When KInO2 (P63/mmc, No. 194) (+2% biaxial strain in the (11-20) plane) is calculated with N12, the wavenumber of the lowest-lying optical phonon at the Brillouin zone centre (negative if imaginary) is 34.57 cm^-1, the average high-frequency dielectric constant is 3.720 and the polarization-averaged long-wavelength refractive index is 1.929. When caesium hexachloroantimonate (R-3, No. 148) (-1.2% biaxial strain in the (0001) plane) is calculated with r²SCAN+D3(BJ)-ATM, the static dielectric constant ε0 is 5.4. When In2Te (C2/m, No. 12) is calculated with DFT (PBEsol) (remark: without LO-TO splitting), the highest phonon wavenumber at q = 0 (without LO–TO splitting) is 108 cm^-1. We ran HSE06 hybrid DFT on MgZnSiO4 (Cmc21) and found that its density is 4.892 g/cm^3, its mean nearest-neighbour (NN) spacing is 1.852 angstrom, its unit cell dimension a is 2.760 angstrom, its b is 9.437 angstrom, its c is 9.476 angstrom and its mean separation ⟨d⟩ between magnesium and its 4 closest neighbors is 2.043 angstrom. We ran DFT-LDA on Nb3Pd2 (I4/mmm, No. 139) and found that its density of states within about 0.2 eV of the Fermi energy is 0.761 states/eV per atom. When KNaLiAsS4 (I-4, No. 82) is calculated with PET-MAD-S 1.6 (machine-learned potential), the arithmetic mean of the Voigt and Reuss shear moduli is 13.67 GPa, the E_VRH is 35.23 GPa, the highest Gamma-point phonon wavenumber of the calculated cell is 397.9 cm^-1, the formation energy referenced to the I-42m phases of KNa2AsS4 and KLi2AsS4 is -9.051 meV per atom, the Poisson's ratio from the Hill-averaged bulk and shear moduli is 0.288 and the polycrystalline longitudinal sound velocity is 4.406 km/s. When CaLa3Al8 (P3m1) is calculated with DFT (PBEsol), the elastic modulus C33 is 98.47 GPa, the elastic modulus C44 is 39.76 GPa, the Poisson's ratio from the Hill-averaged bulk and shear moduli is 0.250, the polycrystalline longitudinal sound velocity is 5.314 km/s, the polycrystalline transverse sound velocity is 3.068 km/s and the θD^el is 363.8 K. When KBeAs (P-6m2, No. 187) (on the lattice of KBeP) is calculated with vdW-DF2, the calculated energy gap is 0.73 eV. We ran r²SCAN+D3(BJ)+SOC on ScInTe3 (P21/m, No. 11) and found that its volume per atom is 33.6 Å^3/atom. When InGa5N3As3 (P3m1) is calculated with r2SCAN meta-GGA, the volume per atom is 17.4 Å^3/atom. We ran optB88-vdW on Hg3SSe2 (Cc, No. 9) and found that its ΔEf is -0.32 eV atom⁻¹. When ReVB2 (Amm2) is calculated with HSE06 hybrid DFT, the ΔEf is -0.67 eV atom⁻¹. We ran r²SCAN+SOC on ScAgCuIn (F-43m, No. 216) (+1% biaxial strain in the (001) plane) and found that its density of states within about 0.2 eV of the Fermi energy is 0.360 states/eV per atom, its average electron speed at the Fermi level is 6.176 10⁵ m/s, its strain energy is 0.898 meV per atom and its average in-plane normal stress (+ tensile, − compressive) is 0.777 GPa. We ran DFT-LDA on rock salt titanium(IV) carbide (+0.5% uniaxial strain along [110]) and found that its wavenumber of the lowest-lying optical phonon at the Brillouin zone centre (negative if imaginary) is 544.6 cm^-1. We ran r2SCAN meta-GGA on ordered Mg0.6Hg0.4Se0.6Te0.4 (Cm, No. 8) and found that its volume per atom is 30.0 Å^3/atom. We ran r²SCAN+D4 on WZ indium monoarsenide (-1.5% biaxial strain in the (0001) plane) and found that its calculated minimum direct band gap is 0.219 eV. Measurements on InAs (wurtzite, P63mc) find a band gap of 0.48 eV (nanostructure, 10 K, polarized photocurrent spectroscopy).